First-principles data

[DFT-r2SCAN] boron phosphide (P6₃/mmc), nanosheet, 3 layers: electron affinity (EA) = 5.0 eV
[PET-OMAD-S (machine-learned potential)] zinc blende indium(III) nitride, (1 1 0)-oriented surface, 3.5 Å film: γ_surf = 1.2 J/m2
[r2SCAN+D3(BJ)] Mg₃NH₃ (Pm-3m), neutral vacant nitrogen site (Va_N), 56-atom cell (remark: doubtful): net magnetic moment of the simulation cell (spin only) = 1 μ_B
[DFT-r2SCAN] Pt₂AgZn (P4/mmm), (1 1 0)-oriented surface, 4.0 Å film (remark: doubtful): density of states within about 0.2 eV of the Fermi energy = 0.557 states/eV per atom
[DFT-PBEsol] fct iron platinum, (1 0 1)-oriented surface, 6.5 Å film: average nearest-neighbor distance = 2.609 Å, extent of the slab's atomic coordinates along the surface normal = 4.292 Å, shortest interatomic distance d_min = 2.607 Å
[DFT-PBEsol] L12 Cu₃Ag, neutral vacant copper site (Va_Cu), 32-atom cell: density of states within about 0.4 eV of the Fermi energy = 0.308 states/eV per atom
[DFT-r2SCAN] ThGeTe (I4/mmm), (1 0 0)-oriented surface, 6.3 Å film (remark: doubtful): density of states within about 0.2 eV of the Fermi energy = 0.462 states/eV per atom
[DFT-r2SCAN] Sr₃P₄ (Fdd2), (0 1 0)-oriented surface, 4.3 Å film: calculated minimum vertical band gap = 1.620 eV
[SCAN] InGaO₃ (Cm): calculated band gap E_g = 1.9 eV [lab value: InGaO3 (β-Ga2O3 type, C2/m): band gap 3.3 eV (approximate)]
[DFT-PBE] Mn₂CoNiAl₂Si₂ (P-4m2): crystal density = 6.204 g cm⁻³, average nearest-neighbor distance = 2.434 Å, average distance between Co and its 8 nearest neighbours = 2.428 Å, average distance between Ni and its 8 nearest neighbours = 2.468 Å
[DFT-r2SCAN] ScAgGe (P31m), neutral scandium interstitial (Scᵢ), 27-atom cell (remark: doubtful: a label or description may not fit the structure that was computed): density of states within about 0.4 eV of the Fermi energy = 0.411 states/eV per atom
[DFT-PBEsol] OsSb2 (Pnnm): calculated max. energy gap near E_F = 0.308 eV, calculated energy gap between occupied and unoccupied states = 0.308 eV [lab value: band gap 0.2 eV]
[HSE06@PBE] SrI2 (Pnma): calculated band gap E_g = 4.7 eV
[TPSS] Li₃Mg₃Ag₂ (Amm2), gold on the magnesium site (Au_Mg) (site 1 of 2), 8.33% Au: density of states within about 0.4 eV of the Fermi energy = 0.349 states/eV per atom
[r2SCAN+D3(BJ)] ordered GaSe₀.₅S₀.₅ (P-6m2), chlorine on the sulfur site (Cl_S), 1 in 8: a = 3.677 Å, c-axis lattice parameter = 15.82 Å, average distance from the dopant site to its 3 nearest neighbors = 2.639 Å, volumetric strain based on volume per atom = 0.469 %
[SevenNet-l3i5 (machine-learned potential)] TaMoSSe₃ (P3m1), neutral hydrogen at an interstitial site (Hᵢ), 24-atom cell, from the pure elements (remark: doubtful: it includes the strain energy of another functional's geometry): defect formation energy = 0.2 eV
[HSE06@PBE] ordered Ga₀.₅Al₁.₅S₃ (Cm), (0 1 0)-oriented surface, 7.2 Å film: VBM depth below vacuum = 6.6 eV
[PET-MAD-S 1.6 (machine-learned potential)] Pt₂Cu₃ (R-3m): bulk modulus B_0 = 182 GPa
[PET-OMat-S (machine-learned potential)] CdMg₂Zn₂Te₅ (Pm): G_Hill = 15.56 GPa, aggregate Young's modulus Y (VRH) = 40.92 GPa, largest normal-mode wavenumber at the simulation cell's Brillouin-zone center = 263.8 1/cm, CdZn₄Te₅–CdMg₄Te₅ mixing energy (Cm endmembers as reference) = 8.576 meV per atom, ν_H = 0.315, longitudinal wave speed c_L in a polycrystal = 3.503 km s⁻¹
[HSE06@PBE] In2GaSe2S, sheet: calculated band gap E_g = 2.6 eV
[DFT (LDA)] 3R-tantalum diselenide, nanosheet, 4 layers: workfunction = 5.5 eV [lab value: TaSe2 (P63/mmc): work function 5.5 eV (film, 4 layers, in-situ ultraviolet photoemission)]
[optB88-vdW] V₂MnFe (P4/mmm), (1 1 0)-oriented surface, 8.0 Å film (remark: doubtful: it includes the strain energy of another functional's geometry): γ_surf = 2.8 J/m2
[PBE+D3(BJ)] silver(II,III) oxide (P2₁/c), (0 1 0)-oriented surface, 13.8 Å film (remark: doubtful: it includes the strain energy of another functional's geometry): γ_surf = 1.2 J/m2
[DFT-PBE] ScTlSe2 (R-3m), (11-20) surface, 7.8 Å film: calculated band gap E_g = 1.4 eV